First-principles data

formula, measured, method, computed bandgap energy [eV]
W, "band gap 0 eV (a metal, no gap)", OFR2, 0.00